DFT results

PBE run on TaScSr2O6 (C2/m, No. 12) finished: shear modulus (Hill average) = 76.90 GPa, Young's modulus (Hill average) = 197.0 GPa, Poisson's ratio (Hill average) = 0.281, longitudinal speed of sound in a polycrystal = 6.415 km/s, transverse speed of sound in a polycrystal = 3.540 km/s
PET-OMat-S+D3(BJ) (machine-learned potential) run on NiLuP (F-43m, No. 216) finished: shear modulus (Hill average) = 74.25 GPa, Young's modulus (Hill average) = 189.1 GPa, elastic constant C11 = 256.1 GPa, elastic constant C12 = 80.81 GPa, elastic constant C44 = 66.44 GPa, Poisson's ratio (Hill average) = 0.274
MACE-MPA-0 (machine-learned potential) run on Zn4SSe2Te (P3m1, No. 156) finished: shear modulus (Hill average) = 22.67 GPa, Young's modulus (Hill average) = 59.60 GPa, elastic constant C11 = 83.87 GPa, elastic constant C12 = 41.07 GPa, elastic constant C13 = 31.16 GPa, elastic constant C33 = 107.7 GPa
GFN1-xTB (tight binding) run on hcp ruthenium finished: shear modulus (Hill average) = 145.3 GPa, Young's modulus (Hill average) = 355.9 GPa, elastic constant C11 = 412.1 GPa, elastic constant C12 = 114.6 GPa, elastic constant C13 = 105.1 GPa, elastic constant C33 = 462.9 GPa; vs observed: shear modulus = 173 GPa (hcp), Young's modulus = 414 GPa (hcp, 293 K, static), C11 = 562.6 GPa (hcp, single crystal, 298 K), C12 = 188 GPa (hcp, 300 K), C13 = 167.4 GPa (hexagonal, single crystal, 293 K, ultrasonic), C33 = 626 GPa (single crystal, 295 K, picosecond acoustics)
optB88-vdW run on zinc-blende gallium phosphide finished: shear modulus (Hill average) = 50.04 GPa, Young's modulus (Hill average) = 123.1 GPa, elastic constant C11 = 123.3 GPa, elastic constant C12 = 52.42 GPa, elastic constant C44 = 63.03 GPa; vs observed: shear modulus = 56.5 GPa, Young's modulus = 140 GPa, C11 = 141.2 GPa (cubic ZnS structure), C12 = 62.53 GPa (single crystal, 300 K), C44 = 70.33 GPa (single crystal, 300 K)
PET-OMAD-S (machine-learned potential) run on HfMg4N4 (P-43m, No. 215) finished: shear modulus (Hill average) = 71.14 GPa, Young's modulus (Hill average) = 181.2 GPa, elastic constant C11 = 242.2 GPa, elastic constant C12 = 78.79 GPa, elastic constant C44 = 64.84 GPa, Poisson's ratio (Hill average) = 0.273
PBE run on Al3As2Sb (Imm2, No. 44) finished: shear modulus (Hill average) = 35.41 GPa, Young's modulus (Hill average) = 88.82 GPa, Poisson's ratio (Hill average) = 0.254, Vickers hardness (empirical estimate) = 5.346 GPa, longitudinal speed of sound in a polycrystal = 5.312 km/s
MACE-MPA-0 (machine-learned potential) run on YAuCs2I6 (P4/mmm, No. 123) finished: shear modulus (Hill average) = 6.78 GPa, Young's modulus (Hill average) = 17.01 GPa, elastic constant C11 = 38.00 GPa, elastic constant C12 = 10.31 GPa, elastic constant C13 = 3.02 GPa, elastic constant C33 = 12.75 GPa
SevenNet-l3i5 (machine-learned potential) run on NbTaSc2O8 (C2, No. 5) finished: shear modulus (Hill average) = 51.10 GPa, Young's modulus (Hill average) = 136.8 GPa, Poisson's ratio (Hill average) = 0.339, longitudinal speed of sound in a polycrystal = 5.923 km/s, transverse speed of sound in a polycrystal = 2.926 km/s, elastic Debye temperature = 434.5 K
PET-OMAD-S (machine-learned potential) run on spinel cadmium aluminum selenide finished: shear modulus (Hill average) = 26.71 GPa, Young's modulus (Hill average) = 70.80 GPa, elastic constant C11 = 86.23 GPa, elastic constant C12 = 58.29 GPa, elastic constant C44 = 41.15 GPa, Poisson's ratio (Hill average) = 0.326
PET-MAD-S 1.6 (machine-learned potential) run on CdPd2Pt (C2/m, No. 12) finished: shear modulus (Hill average) = 44.65 GPa, Young's modulus (Hill average) = 122.5 GPa, Poisson's ratio (Hill average) = 0.372, longitudinal speed of sound in a polycrystal = 4.028 km/s, transverse speed of sound in a polycrystal = 1.819 km/s, elastic Debye temperature = 242.3 K
PBEsol run on rock-salt zinc sulphide finished: shear modulus (Hill average) = 52.04 GPa, Young's modulus (Hill average) = 133.2 GPa, elastic constant C11 = 165.7 GPa, elastic constant C12 = 68.44 GPa, elastic constant C44 = 54.46 GPa, Poisson's ratio (Hill average) = 0.280; vs observed: ZnS (F-43m): Poisson's ratio = 0.28 (Cleartran grade); ZnS (cubic, F-43m): shear modulus = 31.5 GPa; ZnS (phase not stated): Young's modulus = 74.5 GPa (FLIR grade)
MACE-MPA-0+D3(BJ) (machine-learned potential) run on AlGa2InO6 (R3, No. 146) finished: shear modulus (Hill average) = 88.50 GPa, Young's modulus (Hill average) = 230.3 GPa, elastic constant C11 = 351.2 GPa, elastic constant C12 = 162.6 GPa, elastic constant C13 = 112.2 GPa, elastic constant C33 = 283.6 GPa
MACE-MPA-0 (machine-learned potential) run on WZrLi2O6 (R3, No. 146) finished: shear modulus (Hill average) = 72.95 GPa, Young's modulus (Hill average) = 179.6 GPa, elastic constant C11 = 200.1 GPa, elastic constant C12 = 54.58 GPa, elastic constant C13 = 70.66 GPa, elastic constant C33 = 211.4 GPa
PET-OMat-S (machine-learned potential) run on SnCo3Nb3GeSi2 (Pm, No. 6) finished: shear modulus (Hill average) = 53.67 GPa, Young's modulus (Hill average) = 144.2 GPa, Poisson's ratio (Hill average) = 0.344, longitudinal speed of sound in a polycrystal = 5.514 km/s, transverse speed of sound in a polycrystal = 2.692 km/s, elastic Debye temperature = 359.1 K
PBEsol run on rutile hafnia (P42/mnm, No. 136) finished: shear modulus (Hill average) = 103.0 GPa, Young's modulus (Hill average) = 267.6 GPa, elastic constant C11 = 275.1 GPa, elastic constant C12 = 196.2 GPa, elastic constant C13 = 152.2 GPa; vs observed: HfO2 (P21/c): shear modulus = 109.2 GPa (powder, sonic resonance at room temperature); HfO2 (monoclinic, P21/c): Young's modulus = 240 GPa (298 K)
MACE-MPA-0 (machine-learned potential) run on AlInNSb (P3m1, No. 156) finished: shear modulus (Hill average) = 20.83 GPa, Young's modulus (Hill average) = 56.03 GPa, elastic constant C11 = 75.37 GPa, elastic constant C12 = 44.83 GPa, elastic constant C13 = 48.49 GPa, elastic constant C33 = 122.3 GPa
PET-OMat-S (machine-learned potential) run on VBC (P-6m2, No. 187) finished: shear modulus (Hill average) = 93.22 GPa, Young's modulus (Hill average) = 251.2 GPa, elastic constant C11 = 624.2 GPa, elastic constant C12 = 194.3 GPa, elastic constant C13 = 188.2 GPa, elastic constant C33 = 278.7 GPa
MACE-MPA-0+D3(BJ) (machine-learned potential) run on GaInS2 (P3m1, No. 156) finished: shear modulus (Hill average) = 19.43 GPa, Young's modulus (Hill average) = 47.83 GPa, elastic constant C11 = 80.32 GPa, elastic constant C12 = 26.76 GPa, elastic constant C13 = 0.90 GPa, elastic constant C33 = 58.77 GPa
MACE-MPA-0 (machine-learned potential) run on Zr5C2N3 (I4/mmm, No. 139) finished: shear modulus (Hill average) = 163.7 GPa, Young's modulus (Hill average) = 405.0 GPa, elastic constant C11 = 466.4 GPa, elastic constant C12 = 165.9 GPa, elastic constant C13 = 132.6 GPa, elastic constant C33 = 512.6 GPa
PET-OMAD-S (machine-learned potential) run on Pb2Si4C3Ge3 (P3m1) finished: shear modulus (Hill average) = 48.53 GPa, Young's modulus (Hill average) = 123.5 GPa, elastic constant C11 = 152.2 GPa, elastic constant C12 = 60.85 GPa, elastic constant C13 = 45.22 GPa, elastic constant C33 = 211.2 GPa
PBE+D3(BJ) run on PtSnS4 (P-3m1, No. 164) finished: shear modulus (Hill average) = 29.21 GPa, Young's modulus (Hill average) = 72.23 GPa, elastic constant C11 = 165.8 GPa, elastic constant C12 = 47.77 GPa, elastic constant C13 = 23.11 GPa
PET-OMAD-S (machine-learned potential) run on Y4Pd4InBi (P4/m) finished: shear modulus (Hill average) = 32.64 GPa, Young's modulus (Hill average) = 86.87 GPa, elastic constant C11 = 126.5 GPa, elastic constant C12 = 65.93 GPa, elastic constant C13 = 68.77 GPa, elastic constant C33 = 110.9 GPa
r²SCAN run on rock-salt tin(II) telluride finished: shear modulus (Hill average) = 31.10 GPa, Young's modulus (Hill average) = 75.59 GPa, elastic constant C11 = 127.5 GPa, elastic constant C12 = 2.68 GPa, elastic constant C44 = 18.72 GPa, Poisson's ratio (Hill average) = 0.215; vs observed: shear modulus = 19.7 GPa (ultrasonic pulse echo), Young's modulus = 51.2 GPa (ultrasonic pulse echo), C11 = 109.3 GPa (cubic, 293 K), C12 = 7.5 GPa (298 K), C44 = 9.69 GPa (298 K), Poisson's ratio = 0.3 (ultrasonic pulse echo)
PBEsol run on B2 AlRh (Pm-3m), on the lattice of FeRh finished: shear modulus (Hill average) = 98.77 GPa, Young's modulus (Hill average) = 257.1 GPa, elastic constant C11 = 315.5 GPa, elastic constant C12 = 166.4 GPa, elastic constant C44 = 119.3 GPa, Drude plasma energy (mean over directions) = 4.929 eV
CHGNet 0.3.0 (machine-learned potential) run on AlSc2N3 (Immm, No. 71) finished: shear modulus (Hill average) = 78.82 GPa, Young's modulus (Hill average) = 204.3 GPa, Poisson's ratio (Hill average) = 0.296, longitudinal speed of sound in a polycrystal = 8.064 km/s, transverse speed of sound in a polycrystal = 4.339 km/s, elastic Debye temperature = 658.5 K
PET-MAD-S 1.6 (machine-learned potential) run on Zn3HgMgTe5 (R3m, No. 160) finished: shear modulus (Hill average) = 18.94 GPa, Young's modulus (Hill average) = 49.43 GPa, Poisson's ratio (Hill average) = 0.305, longitudinal speed of sound in a polycrystal = 3.440 km/s, transverse speed of sound in a polycrystal = 1.823 km/s, elastic Debye temperature = 193.4 K
PET-OMAD-S (machine-learned potential) run on zinc-blende aluminum antimonide finished: shear modulus (Hill average) = 29.41 GPa, Young's modulus (Hill average) = 73.14 GPa, elastic constant C11 = 74.46 GPa, elastic constant C12 = 34.09 GPa, elastic constant C44 = 37.84 GPa, Poisson's ratio (Hill average) = 0.244; vs observed: shear modulus = 32.5 GPa (isotropic average), Young's modulus = 79.4 GPa (zincblende, isotropic polycrystal average), C11 = 87.69 GPa (zinc blende, 300 K), C12 = 43.41 GPa (single crystal, 298 K), C44 = 40.76 GPa (single crystal, 298 K), Poisson's ratio = 0.268 (isotropic average of measured elastic constants)
PBE run on elpasolite GaKCs2F6 finished: shear modulus (Hill average) = 16.73 GPa, Young's modulus (Hill average) = 43.05 GPa, elastic constant C11 = 62.45 GPa, elastic constant C12 = 19.12 GPa, elastic constant C44 = 14.07 GPa
RPBE run on MgHgSeTe (R3m, No. 160) finished: shear modulus (Hill average) = 11.92 GPa, Young's modulus (Hill average) = 32.18 GPa, elastic constant C11 = 57.22 GPa, elastic constant C12 = 28.68 GPa, elastic constant C13 = 23.30 GPa, elastic constant C33 = 56.33 GPa
MACE-MPA-0 (machine-learned potential) run on CsPbIClBr (Pmmm) finished: shear modulus (Hill average) = 7.76 GPa, Young's modulus (Hill average) = 20.53 GPa, Poisson's ratio (Hill average) = 0.322, longitudinal speed of sound in a polycrystal = 2.613 km/s, transverse speed of sound in a polycrystal = 1.338 km/s, elastic Debye temperature = 125.8 K
PBE run on In2AsSb (P-4m2, No. 115) (remark: doubtful) finished: shear modulus (Hill average) = 18.68 GPa, Young's modulus (Hill average) = 48.81 GPa, elastic constant C11 = 66.06 GPa, elastic constant C12 = 28.51 GPa, elastic constant C13 = 32.10 GPa, elastic constant C33 = 60.85 GPa